Computed values

Compound & Symmetry & Method & Cell volume per atom [Å³ per atom] & lab value \\
\hline
scheelite-type SrMoO4 & - & r2SCAN+U & 14.6 & volume = 14.55 Å³/atom (diffraction) \\
Ti6PbTe & Pm-3 & r2SCAN+rVV10 & 18.0 & - \\
BaNiH3 & Pm-3m, #221 & r2SCAN & 11.3 & - \\
GeSi & R-3m & r2SCAN & 21.4 & - \\
GaAlGe2Si4Te2 & R3m, #160 & r2SCAN+rVV10 & 24.6 & - \\
CuSCN & P63mc & HSE06 & 17.9 & CuSCN (Pbca): volume = 16.53 Å³/atom (diffraction) \\
CaTiGe2Se6 & R3, #146 & r2SCAN & 26.4 & - \\
Gd2MnAl3 & P63/mmc, #194 & r2SCAN & 20.5 & - \\
Ca3ReN3 & P63/m & r2SCAN & 17.1 & - \\
CH & Pnma & r2SCAN+rVV10 & 8.5 & - \\
Rb2MgGeTe4 & C2 & r2SCAN+rVV10 & 38.3 & - \\
Na7YSeS & P3m1 & r2SCAN & 34.1 & - \\
K2Li4Lu4O9 & C2/m, #12 & HSE06 & 12.8 & - \\
Cu5NiGa2S8 & P-42m, #111 & r2SCAN & 17.9 & - \\
K2ReN3 & Cmcm, #63 & r2SCAN+rVV10 & 20.0 & - \\
DySF & P4/nmm, #129 & r2SCAN+rVV10 & 15.9 & - \\
TiNbB4 & Cmcm & r2SCAN & 8.9 & - \\
Y2O2S & P63/mmc & r2SCAN & 16.5 & - \\
Cu2O3 & Fdd2 & r2SCAN & 9.9 & - \\
Cs4B6Sb11 & R3, #146 & HSE06 & 35.8 & - \\
FeVO3 & R32 & r2SCAN+U & 10.2 & - \\
Ga6W8Mo3Te5Se6S17 & P3, #143 & r2SCAN+rVV10 & 21.5 & - \\
GaS & R3m & HSE06+D3 & 20.8 & GaS (P63/mmc): volume = 21.57 Å³/atom (diffraction) \\
Li2CdBr4 & Cmmm, #65 & r2SCAN+rVV10 & 24.0 & - \\